DFT results

Crystal  Symmetry  Case  Theory  Result  observed
ZrSrN2  No. 166  -  HSE06  E_form -1.44 eV per atom  -
SnGeSe4  P2221  2 + 2 superlattice  PBEsol+D3(BJ)  theoretical band gap 1.50 eV  -
CsRbBr2Cl4  R-3m  2 + 2 superlattice  PBEsol  E_form -1.19 eV per atom  -
hcp Nb  No. 194  -  r2SCAN+rVV10  volume per atom 18.4 A^3/atom  Nb (Im-3m): volume = 18.56 Å³/atom (diffraction)